DFT-r2SCAN run on Mn4Sn in I4/m finished: ΔEf = -0.05 eV atom⁻¹
r²SCAN+rVV10 run on BiScSe₃ in Fddd finished: magnetic moment = 0.00 μ_B/atom
r²SCAN+rVV10 run on CdGaAsO in P3̄ finished: cell volume per atom = 21.3 Å3/atom
DFT-r2SCAN run on Ni3Ga3Sn4 in Im-3m finished: volumetric mass density = 7.87 g/cc, formation energy ΔEcp relative to the most competing phases = 236 meV atom⁻¹, E_coh = 3.57 eV atom⁻¹, Fermi-level density of states = 0.47 per eV per atom
DFT-r2SCAN run on GaTi₃N₄ in P3m1 finished: ΔEf = -1.49 eV atom⁻¹
DFT-r2SCAN run on ordered Sc₀.₂₅In₀.₇₅N in P6₃mc, (101̄0)-oriented surface finished: E_surf = 1.45 J/m²
r²SCAN+rVV10 run on CaBr₂F₈ in I422 finished: volumetric mass density = 3.49 g/cc, formation energy ΔEcp relative to the most competing phases = 29 meV atom⁻¹, E_coh = 2.95 eV atom⁻¹
r²SCAN+rVV10 run on molybdenum(IV) oxide in P6₃/mmc finished: cell volume per atom = 11.2 Å3/atom [measured: MoO2 (P21/c): volume 10.96 Å³/atom (diffraction)]
r²SCAN+rVV10 run on GeWTe3 in P1 finished: calculated energy band gap = 0.00 eV
DFT-r2SCAN run on Ba₂Sb₂Te₅ in Pnma finished: cell volume per atom = 38.3 Å3/atom
r²SCAN+U+rVV10 run on TiW2O7 in P-1 finished: calculated smallest direct band-gap energy Eg,dir = 0.42 eV
r²SCAN+U run on CoMnBO₅ in P2₁/c finished: largest local moment = 2.53 μB, saturation magnetization = 0.00 T, energy advantage of parallel spin alignment over the best alternative arrangement = -9 meV per magnetic atom
DFT-r2SCAN run on ScTiVN₃ in Imm2 finished: magnetic moment = 0.00 μ_B/atom
DFT-PBEsol run on V₃CrNi₈ in Fmmm finished: volumetric mass density = 8.60 g/cc, formation energy ΔEcp relative to the most competing phases = 30 meV atom⁻¹, Fermi-level density of states = 0.78 per eV per atom
DFT-r2SCAN run on WMn₃Al₄Si₄ in P4/mmm (remark: the magnetic order is undecided) finished: largest local moment = 2.85 μB, saturation magnetization = 0.17 T, abs((N_↑ − N_↓)/(N_↑ + N_↓)) at EF = 37 %, energy advantage of parallel spin alignment over the best alternative arrangement = 0.0 meV per magnetic atom
DFT-r2SCAN run on Ga₆AlAs₇ in R3 finished: volumetric mass density = 5.05 g/cc, formation energy ΔEcp relative to the most competing phases = 1 meV atom⁻¹, E_coh = 3.39 eV atom⁻¹
DFT-r2SCAN run on MgNb2O6 in P3 finished: ΔEf = -2.90 eV atom⁻¹ [measured: MgNb2O6 (Pbcn): formation enthalpy -2576 kJ/mol (powder, DSC heat of reaction of MgO with Nb2O5)]
DFT-r2SCAN run on Ag2HfGeO5 in P212121 finished: volumetric mass density = 7.62 g/cc, formation energy ΔEcp relative to the most competing phases = 39 meV atom⁻¹, E_coh = 5.25 eV atom⁻¹
DFT-r2SCAN run on SrYSnSb3 in Cmcm finished: magnetic moment = 0.00 μ_B/atom
r²SCAN+rVV10 run on TaFeRuAl in F4̄3m finished: magnetic moment = 0.00 μ_B/atom
DFT-r2SCAN run on TbInSiO₅ in C2/c finished: cell volume per atom = 12.9 Å3/atom
DFT-r2SCAN run on CuZr₂MoN₄ in P2₁/m finished: calculated energy band gap = 0.00 eV
DFT-r2SCAN run on V₃Ni₂₀P₆ in Fm3̄m finished: rigidity modulus = 72 GPa, modulus of elasticity in tension = 193 GPa
r²SCAN+U run on copper(II) stannate in P1̄ finished: largest local moment = 0.71 μB, saturation magnetization = 0.00 T, energy advantage of parallel spin alignment over the best alternative arrangement = -7 meV per magnetic atom
DFT-HSE06 run on B₃P₃N₈ in P1̄, spin polarisation off finished: cell volume per atom = 8.2 Å3/atom
DFT-HSE06 run on BaMgFe₄O₈ in P3̄1m finished: calculated smallest direct band-gap energy Eg,dir = 4.81 eV, volumetric mass density = 4.83 g/cc, formation energy ΔEcp relative to the most competing phases = 24 meV atom⁻¹
DFT-r2SCAN run on BeB2C2 in Pnnm finished: volumetric mass density = 2.95 g/cc, formation energy ΔEcp relative to the most competing phases = 273 meV atom⁻¹, E_coh = 6.17 eV atom⁻¹
DFT-r2SCAN run on In₉B in P1̄ finished: magnetic moment = 0.00 μ_B/atom
r²SCAN+rVV10 run on BaIn₂BiSb in Pm finished: calculated smallest direct band-gap energy Eg,dir = 0.35 eV
r²SCAN+U run on Mn2InF5 in P21 finished: volumetric mass density = 4.71 g/cc, formation energy ΔEcp relative to the most competing phases = 97 meV atom⁻¹
DFT-HSE06 run on Ta3N5 in Cmcm finished: ΔEf = -1.15 eV atom⁻¹ [measured: formation enthalpy -849.8 kJ/mol (powder, high-temperature oxide melt drop solution calorimetry)]
DFT-r2SCAN run on Ce3Pr in Pm-3m finished: ΔEf = 0.10 eV atom⁻¹